DFT results

Crystal  Space group  Case  observed  Functional  V/N [Å3/atom]
C10H15N3S8  P1  -  -  HSE06+D3  13.0
Nb6Mg3O11  P-3m1  (10-10) biaxial strain, ε = -0.75%  unstrained Nb6Mg3O11 (P-3m1): volume = 11.80 Å³/atom (diffraction)  PBEsol  11.6
Ir4AgCu  Amm2  +2.4% uniaxial strain along [010]  -  r2SCAN  14.5
K2AcBiTe4  P2/m  -  -  HSE06  39.5
Al2InBAs4  Cm  -  -  MACE-MPA-0 (machine-learned potential)  22.6
Ag4Mg5Tl  P4/mmm  -  -  r2SCAN  19.1
PdPtNi6  Fm-3m  -  -  EAM (force field)  11.7
beta1-UK2F6  -  -  volume = 15.49 Å³/atom (diffraction)  r2SCAN  15.3
Ga2In2Sc3N7  R3m  -  -  PBEsol  11.1
PtPdB  P2/m  (001) biaxial strain, ε = +1.5%  -  r2SCAN  13.0
PbPdMgLi  F-43m  -  -  vdW-DF3-opt1  17.8
In3Se4  R-3m  at 1 GPa  -  BEEF-vdW  26.4